{"compound": "fcc barium metal", "measured": "Ba (Im-3m): volume 62.50 Å³/atom (5 K, diffraction)", "method": "DFT (PBE)", "mean atomic volume [Å³ per atom]": 54.3}
{"compound": "MoRhNi₂", "space_group": "P3m1", "method": "DFT (PBEsol)", "mean atomic volume [Å³ per atom]": 12.6}